When unstrained LuH2 (Fm-3m) is measured, the volume is 10.62 Å³/atom (diffraction).
Q: What does DFT (PBEsol) give for fluorite-type LuH2 (-0.75% equibiaxial strain in (110))?
A: The volume is 10.0 Å³ per atom.

Task: estimate the DFT (PBE) result for tetragonal ordered W0.75Mo0.25Ge0.25Si1.75 (No. 107) (+1.5% equibiaxial strain in (110)).
Answer: volume 14.2 Å³ per atom

Task: estimate the DFT-LDA result for InAlN2 (P3m1) (+2% biaxial strain in the (0001) plane).
Answer: volume 13.0 Å³ per atom

When CdO (Fm-3m) is measured, the volume is 12.94 Å³/atom (diffraction).
Q: What does r2SCAN+rVV10 give for CdO (Fm-3m)?
A: The volume is 13.0 Å³ per atom.